Calculated properties

GGA-PBEsol gives ScP [#225] (lattice fixed to that of ScAs) (remark: without LO-TO splitting) an ω_max(Γ) of 261 cm⁻¹.
MACE-MPA-0 (machine-learned potential) predicts that Cd2Bi2O7 [Fd-3m] (remark: without LO-TO splitting) has an ω_max(Γ) of 664 cm⁻¹.
PET-OMat-S (machine-learned potential) predicts that Li3La [P4/mmm] (remark: without LO-TO splitting) has an ω_max(Γ) of 312 cm⁻¹.
GGA-PBEsol predicts that NbHfC2 [#123] (remark: without LO-TO splitting) has an ω_max(Γ) of 645 cm⁻¹.
SevenNet-l3i5 (machine-learned potential) gives RbSbRu2O6 [#123] (remark: without LO-TO splitting) an ω_max(Γ) of 646 cm⁻¹.
MACE-MPA-0 (machine-learned potential) predicts that CoFe7 [#10] (remark: without LO-TO splitting) has an ω_max(Γ) of 272 cm⁻¹.
PBE+SOC predicts that trigonal Te [#152] (remark: without LO-TO splitting) has an ω_max(Γ) of 126 cm⁻¹. Experimentally, it has a highest zone-centre phonon of 141.1 cm⁻¹ (hexagonal (trigonal) tellurium, Raman).
MACE-MPA-0 (machine-learned potential) predicts that B1 CdS (remark: without LO-TO splitting) has an ω_max(Γ) of 123 cm⁻¹. Experiment gives CdS (F-43m) a highest zone-centre phonon of 246 cm⁻¹ (film, 4.1 nm, 100 K, in situ resonant Raman).
r²SCAN predicts that rock-salt ZrN [#225] (remark: without LO-TO splitting) has an ω_max(Γ) of 489 cm⁻¹.
CHGNet 0.3.0 (machine-learned potential) gives PtRb2C2 [#164] (remark: without LO-TO splitting) an ω_max(Γ) of 1700 cm⁻¹. Measurements on it find a highest zone-centre phonon of 1833 cm⁻¹ (powder, Raman).
GGA-PBE predicts that GeC [#166] (remark: without LO-TO splitting) has an ω_max(Γ) of 919 cm⁻¹.
GGA-PBEsol predicts that stishovite (SiO2) [P42/mnm] (-3.6% uniaxial strain along [110], other dimensions held) (remark: without LO-TO splitting) has an ω_max(Γ) of 990 cm⁻¹. Experimentally, unstrained SiO2 (rutile (stishovite), P42/mnm) has a highest zone-centre phonon of 967 cm⁻¹ (Raman scattering).
GGA-PBEsol gives AgTh2 [#140] (remark: without LO-TO splitting) an ω_max(Γ) of 160 cm⁻¹.
GGA-PBEsol gives BiNaSeTe [#160] (remark: without LO-TO splitting) an ω_max(Γ) of 154 cm⁻¹.
PET-MAD-S 1.6 (machine-learned potential) gives AlGaIn2Sb4 [#156] ((0001) in-plane biaxial strain of -2.4%) (remark: without LO-TO splitting) an ω_max(Γ) of 320 cm⁻¹.
SevenNet-0 (machine-learned potential) gives AlCoRuNb [#99] (+1% [001] uniaxial strain) (remark: doubtful: it relaxed to a cell whose proportions differ from the given one's by over 8%; without LO-TO splitting) an ω_max(Γ) of 312 cm⁻¹.